Mg3Zn4O7 (R3m), biaxial ε_∥ = +2%, (11-20) plane | SevenNet-l3i5 (machine-learned potential) | volume 12.6 Å³/atom
BaMgBiCl (P4/nmm), at 1.5 GPa | RPBE | density of states within about 0.2 eV of the Fermi level 0.235 states/eV per atom
calcite-type gallium orthoborate (R-3c) | HSE06@PBE | computed band gap 5.58 eV
LiCd2Al2 (P4/nmm) | PET-OMAD-S (machine-learned potential) | volume 21.0 Å³/atom
RbMg2AsSe (I-4m2), biaxial ε_∥ = -1%, (001) plane | PBEsol | lattice constant a 4.621 Å | lattice constant c 14.66 Å | density 3.055 g/cm³ | mean distance to the nearest neighbour 2.662 Å | shortest distance from Rb to its first shell of neighbours 3.267 Å | longest distance from Rb to its first shell of neighbours 3.267 Å
InGa2Sb2As (P3m1), biaxial ε_∥ = -0.5%, (11-20) plane | PBE | density of states within about 0.2 eV of the Fermi level 0.067 states/eV per atom
cubic diamond (carbon) | PBE+D4 | hole mass (harmonic mean over directions) 0.345 m_e; vs observed: hole mass = 1.1 m_e (diamond, single crystal, 1e+16 carriers per cm³, 300 K, type IIb, p-type, optical)
CuAu-ordered Ga0.5Al0.5As (P-4m2), biaxial ε_∥ = -2%, (001) plane | PBE (remark: doubtful) | static permittivity 13.8
ordered Mg0.5Zn0.5Te (Cm) | HSE06@PBE | computed smallest direct gap 2.558 eV
CaMnAsBi (I4/mmm), biaxial ε_∥ = +4.5%, (001) plane | LDA | largest spin moment on one atom 4.048 μB
InGa3Al2P6 (Pm), uniaxially strained by +1.5% along [010] | PBEsol | hole mass (harmonic mean over directions) 0.238 m_e
BiSbSe3 (R3m) | PBE (remark: doubtful: it includes the strain energy of another functional's geometry) | energy of formation -0.30 eV/atom
Al3B5N8 (P3m1) | LDA | density of states within about 0.4 eV of the Fermi level 0.172 states/eV per atom
Mn3BN3 (P4/mmm) | PBEsol | net moment 1.20 μB/atom
K4Sb3 (Cmcm) | PET-OMat-S (machine-learned potential) | energy of formation -0.42 eV/atom
Ba2SrTi3O9 (Amm2), biaxial ε_∥ = +0.8%, (001) plane | PBEsol | volume 12.5 Å³/atom
HfO2 (P42/nmc) | PBE | volume 11.4 Å³/atom; vs observed: HfO2 (P21/c): volume = 11.53 Å³/atom (diffraction)
MoReSn2S8 (P3m1), biaxial ε_∥ = -1.5%, (0001) plane | PBE+D3(BJ) | density of states within about 0.4 eV of the Fermi level 0.247 states/eV per atom | energy relative to the unstrained cell 6.804 meV/atom | mean in-plane stress, positive in tension -3.709 GPa
copper(II) metasilicate (CuSiO3) (Pmn21), at 2 GPa | PET-OMAD-S (machine-learned potential) | volume 11.6 Å³/atom; vs observed: CuSiO3 (R-3) at ambient pressure: volume = 15.50 Å³/atom (diffraction)
ordered HgSe0.5Te0.5 (P-4m2), uniaxially strained by -4.5% along [001] | PBE | volume 33.4 Å³/atom
KCo4F13 (I-4) | PBE+U | energy of formation -2.18 eV/atom
tetragonal lanthanum oxide fluoride | SevenNet-0 (machine-learned potential) | energy of formation -3.81 eV/atom; vs observed: LaOF (R-3m): formation enthalpy = -1211 kJ/mol (powder, 298 K, oxide melt drop solution calorimetry)
WHfS3Te (P3m1), at 1.5 GPa | r2SCAN+rVV10 | density of states within about 0.2 eV of the Fermi level 0.384 states/eV per atom
HfSnS4 (P3m1), +0.75% shear strain between [1-100] and [11-20] | GW (G0W0@PBE) | computed band gap 1.99 eV
HfPtSe4 (P-3m1) | PBE+D3(BJ) | energy of formation -0.85 eV/atom
NaAuS2 (I41/amd) | PBE | computed band gap 0.00 eV
HfZr2TiO8 (I-4), +3% uniaxial strain along [001] | PET-OMat-S (machine-learned potential) | energy relative to the unstrained cell 6.955 meV/atom | uniaxial stress, positive in tension 6.223 GPa
InBPAs (R3m) | PET-OMat-S+D3(BJ) (machine-learned potential) | elastic constant C44 40.94 GPa | Poisson's ratio (Hill average) 0.262 | Vickers hardness (empirical estimate) 6.581 GPa | longitudinal speed of sound in a polycrystal 5.202 km/s | transverse speed of sound in a polycrystal 2.955 km/s | elastic Debye temperature 364.9 K
WMo3S6Se2 (P-6m2) | GFN1-xTB (tight binding) (remark: doubtful: it relaxed to a cell whose proportions differ from the given one's by over 8%) | bulk modulus 54 GPa
AuFeTe2 (Cm), uniaxially strained by +3% along [100] | PBEsol | lattice constant a 7.498 Å | lattice constant b 4.233 Å | lattice constant c 7.232 Å | density 7.805 g/cm³ | mean distance to the nearest neighbour 2.541 Å | shortest distance from Fe to its first shell of neighbours 2.475 Å
Si6GeC5 (P31m), +3% uniaxial strain along [11-20] | r2SCAN (remark: doubtful) | energy relative to the unstrained cell 12.68 meV/atom
ordered Mg0.2Cd0.8O (R3m) | r2SCAN (remark: doubtful: it includes the strain energy of another functional's geometry) | energy of formation -1.48 eV/atom